Calculated properties

| compound | space group | case | functional | remark | result | experiment |
|---|---|---|---|---|---|---|
| MnTe2 | Cmce | +1.6% biaxial strain in the (001) plane | HSE | - | maximum atom-resolved spin moment 3.898 μ_B | unstrained MnTe2 (pyrite, Pa-3): ordered moment 5 μB (for Mn) |
| Ba2IrO4 | P2/m | - | HSE | - | maximum atom-resolved spin moment 0.528 μ_B | Ba2IrO4 (I4/mmm): ordered moment 0.34 μB (for Ir, muon spin rotation) |
| FeSbO4 | I41md | spins ferromagnetic | r²SCAN | doubtful | maximum atom-resolved spin moment 2.831 μ_B | - |
| AsMnORh | Pmmn | spins up-down-up-down | DFT-LDA | - | maximum atom-resolved spin moment 2.953 μ_B | - |
| F6IrRb | R-3m | - | GGA-PBEsol | - | maximum atom-resolved spin moment 1.231 μ_B | - |
| Br2CuFeI2 | C2 | - | r²SCAN+rVV10 | - | maximum atom-resolved spin moment 3.736 μ_B | - |
| ErNiSb | F-43m | on the lattice of ErNiBi | PBEsol+U+SOC | - | maximum atom-resolved spin moment 2.846 μ_B; largest single-atom μ_orb (magnitude) 3.420 μ_B | - |
| Cr2MnMoO8 | Cm | - | HSE03 | - | maximum atom-resolved spin moment 3.407 μ_B | - |
| ClCs2F5FeNa | I4mm | - | optB88-vdW | - | maximum atom-resolved spin moment 4.072 μ_B | - |
| Ir6MnMo | P-6m2 | spins parallel | r²SCAN | - | maximum atom-resolved spin moment 3.612 μ_B | - |
| Cl4FePd | I-4 | spins up-down-up-down | GGA-PBEsol | - | maximum atom-resolved spin moment 3.400 μ_B | - |
| O6RuSrTe | P312 | -2.25% biaxial strain in the (0001) plane, other dimensions held | HSE | - | maximum atom-resolved spin moment 1.314 μ_B; ΔE vs. the undeformed cell 16.59 meV per atom; mean in-plane stress (negative in compression) -8.746 GPa | - |